Computed values

half-Heusler TiNiSb | vdW-DF3-opt2 | ΔE_f -0.50 eV atom⁻¹
L12 ThRh₃ | PET-MAD (a learned potential that was trained on r²SCAN), at its own relaxed structure and not DFT's | ΔE_f -0.78 eV atom⁻¹; vs observed: formation enthalpy -321.7 kJ/mol (cubic, 298 K)
Heusler Co₂FeGe | DFT (PBEsol) | ΔE_f -0.18 eV atom⁻¹; vs observed: formation enthalpy -46.39 kJ/mol (powder, 298 K, high-temperature direct synthesis calorimetry)
TlCr₅Se₈ (C2/m, #12) | DFT-LDA | ΔE_f -0.42 eV atom⁻¹
L21 Pd₂HfGa | r²SCAN, corrected for spin-orbit coupling | ΔE_f -0.74 eV atom⁻¹
cerussite (lead(II) carbonate) (Pnma, #62) | optB86b-vdW | ΔE_f -1.50 eV atom⁻¹; vs observed: formation enthalpy -699.1 kJ/mol, or -1.449 eV/atom (orthorhombic, 298 K)
Ba₃Er₂P₄S₁₆ (Pbcn, #60) | MS2 | ΔE_f -1.30 eV atom⁻¹
molybdenum(II) iodide (Cmce, #64) | DFT (PBE) (remark: it relaxed far from the starting structure) | ΔE_f -0.40 eV atom⁻¹; vs observed: formation enthalpy -105 kJ/mol
fluorite-type lanthanum dihydride | r²SCAN0 | ΔE_f -0.82 eV atom⁻¹; vs observed: formation enthalpy -210 kJ/mol
α-BeCl2 (Ibam) | DFT (PBE) | ΔE_f -1.48 eV atom⁻¹; vs observed: formation enthalpy -490.8 kJ/mol (orthorhombic, 298 K)
B2 ZrRu (Pm-3m) | LAK | ΔE_f -0.77 eV atom⁻¹; vs observed: formation enthalpy -0.712 eV/atom (calorimetry)
β-K2SO4-type thallous selenate | SCAN | ΔE_f -0.90 eV atom⁻¹; vs observed: formation enthalpy -151 kcal/mol (298 K)
L21 Ni₂TiGa | MACE-MPA-0 (a learned potential that was trained on PBE), at its own relaxed structure and not DFT's | ΔE_f -0.54 eV atom⁻¹; vs observed: formation enthalpy -170 kJ/mol (298 K, direct reaction calorimetry)
akimotoite (MgSiO3) (R-3) | rVV10 | ΔE_f -2.84 eV atom⁻¹; vs observed: formation enthalpy -1486.6 kJ/mol (ilmenite, 298 K)
Th7Rh3 (P63mc) | PBE0 | ΔE_f -0.74 eV atom⁻¹; vs observed: formation enthalpy -757.3 kJ/mol, or -0.7849 eV/atom (hexagonal, 298 K)
Ba₃P₃O₁₀Cl (Pca2₁, #29) | vdW-DF3-opt2 | ΔE_f -2.86 eV atom⁻¹
Yb-211 (BaYb₂CuO₅) | HSEsol | ΔE_f -2.76 eV atom⁻¹
yttrium platinum antimonide (F-43m, #216) | rVV10 | ΔE_f -1.15 eV atom⁻¹
hercynite (ferrous aluminate) | LAK | ΔE_f -2.73 eV atom⁻¹; vs observed: formation enthalpy -1947.7 kJ/mol (hercynite, 298 K)
tetragonal ferrous selenide | PBE0 | ΔE_f -0.59 eV atom⁻¹; vs observed: formation enthalpy -75.3 kJ/mol (298 K)
rutile TiO2 (P42/mnm) | DFT (PBEsol) | ΔE_f -3.11 eV atom⁻¹; vs observed: formation enthalpy -942 kJ/mol (rutile, 298 K)
Sr₂SnSe₅ (P2₁2₁2, #18) | HSE06+D3 | ΔE_f -1.41 eV atom⁻¹
W5B21 (P63/m) | hybrid DFT (HSE06) | ΔE_f -0.23 eV atom⁻¹
hexagonal tungsten monocarbide (P-6m2, #187) | HSE06, corrected for spin-orbit coupling | ΔE_f -0.16 eV atom⁻¹; vs observed: formation enthalpy -8.9 kcal/mol (298 K)